Task: estimate the PET-OMAD-S (machine-learned potential) result for In2GaAlSbAs3 (space group Pmm2) (-1% uniaxial strain along [010]).
Answer: V/N 26.7 Å^3/atom

Task: estimate the r2SCAN+rVV10 result for WMoTe4 (space group P-6m2) (at 4.5 GPa).
Answer: V/N 23.6 Å^3/atom

Task: estimate the GGA-PBEsol result for SiO2 (space group P3121, no. 152) (at 9 gigapascals).
Answer: V/N 10.8 Å^3/atom
As measured, SiO2 (P3121) at ambient pressure has a volume of 12.56 Å³/atom (diffraction).

Task: estimate the rev-vdW-DF2 result for Mo4S5Se3 (space group P3m1).
Answer: V/N 18.8 Å^3/atom

Q: What does GGA-PBEsol give for GdS (space group Fm-3m, no. 225) (under biaxial strain of +3% in the (11-20) plane)?
A: The V/N is 21.9 Å^3/atom.

Q: What does SevenNet-0+D3(BJ) (machine-learned potential) give for cubic perovskite YAlO3 (space group Pm-3m) (at 5 GPa)?
A: The V/N is 9.8 Å^3/atom.
Measurements on YAlO3 (P63/mmc) at ambient pressure find a volume of 12.34 Å³/atom (diffraction).

Task: estimate the GGA-PBEsol result for W3Ge2Si4 (space group Cm).
Answer: V/N 13.9 Å^3/atom

Q: What does GGA-PBE give for CoRh (space group P-6m2, no. 187)?
A: The V/N is 12.8 Å^3/atom.

Q: What does GGA-PBE give for Ti3ZrSi4 (space group Pmmm)?
A: The V/N is 15.6 Å^3/atom.

Q: What does GGA-PBEsol give for Ba2HfTiO6 (space group Fm-3m, no. 225) (remark: doubtful: the cells may differ in a second way, such as a distortion that only some of them made, so their differences needn't come from the stated change)?
A: The V/N is 13.4 Å^3/atom.

Task: estimate the r²SCAN result for Hg3S2Se (space group P3m1, no. 156).
Answer: V/N 27.2 Å^3/atom

Q: What does PET-OMAD-S (machine-learned potential) give for B20 RuSi?
A: The V/N is 12.9 Å^3/atom.

Task: estimate the GGA-PBE result for Y2GaIn2As (space group Amm2, no. 38).
Answer: V/N 23.5 Å^3/atom

Task: estimate the r²SCAN result for AlBP2 (space group R3m, no. 160).
Answer: V/N 16.0 Å^3/atom

Task: estimate the GGA-PBE result for Cu2NiSe3 (space group P-6m2).
Answer: V/N 20.0 Å^3/atom

Q: What does r²SCAN give for CrRu2Si (space group Fm-3m) (remark: not the ground state)?
A: The V/N is 12.8 Å^3/atom.

Task: estimate the GGA-PBEsol result for Ba3ZrHf2O9 (space group P4/mmm, no. 123) (under biaxial strain of +0.5% in the (001) plane).
Answer: V/N 14.5 Å^3/atom

Q: What does r²SCAN give for Pb4C3Ge (space group P-4m2, no. 115) (at 6 gigapascals)?
A: The V/N is 20.3 Å^3/atom.

Task: estimate the PET-OMAD-S (machine-learned potential) result for Al2AsBi (space group R3m, no. 160).
Answer: V/N 27.1 Å^3/atom

Task: estimate the GGA-PBEsol result for Ge2SiN4 (space group P21/m, no. 11) (under biaxial strain of -1.5% in the (001) plane).
Answer: V/N 11.5 Å^3/atom

Q: What does PET-OMat-S+D3(BJ) (machine-learned potential) give for BiSeBr (space group Pnma, no. 62) (uniaxially strained by +0.8% along [100])?
A: The V/N is 29.3 Å^3/atom.

Q: What does GGA-PBEsol give for CrPtTe4 (space group P-3m1)?
A: The V/N is 24.6 Å^3/atom.

Q: What does GGA-PBE give for GdSeS (space group P4/nmm, no. 129)?
A: The V/N is 22.0 Å^3/atom.

Task: estimate the GGA-PBE result for MgCoTi2O6 (space group R3, no. 146) (uniaxially strained by +3.6% along [1-100]).
Answer: V/N 10.6 Å^3/atom